{"compound": "Al2 In1 N5 Sc2", "space_group": "#166", "system": "pressure: 4 GPa", "method": "hybrid DFT (HSE06)", "calculated band gap [eV]": 1.96}
{"compound": "As4Se4IBr3", "space_group": "Cm", "method": "DFT (LDA)", "remark": "doubtful: it includes the strain energy of another functional's geometry", "energy of mixing from AsSeBr and AsSeI in the P21/m structure [meV/atom]": 1.301}
{"compound": "FeSi2", "space_group": "Fm-3m", "system": "+0.5% biaxial strain in the (111) plane", "method": "DFT (PBEsol)", "volume [Å³ per atom]": 12.9, "experimental value": "unstrained FeSi2 (P4/mmm): volume 12.47 Å³/atom (diffraction)"}
{"compound": "As2 Au1 Co1 Pd2", "space_group": "#115", "method": "PET-OMat-S (machine-learned potential)", "formation energy [eV per atom]": -0.04}
{"compound": "Au4 Sc1 Y1", "space_group": "#12", "method": "SG4", "formation energy [eV per atom]": -0.82}
{"compound": "Pt2 Se6 Ti1", "space_group": "#164", "system": "pressure: 2 GPa", "method": "r2SCAN+D3(BJ)", "remark": "without LO-TO splitting", "highest zone-center phonon frequency [cm⁻¹]": 302}
{"compound": "MgZnSe2", "space_group": "R-3m", "method": "DFT (PBEsol)", "mean electron effective mass [electron masses]": 0.22}
{"compound": "Be2 Cd1 Hg1 S4", "space_group": "#82", "method": "DFT (PBEsol)", "bulk modulus [GPa]": 77}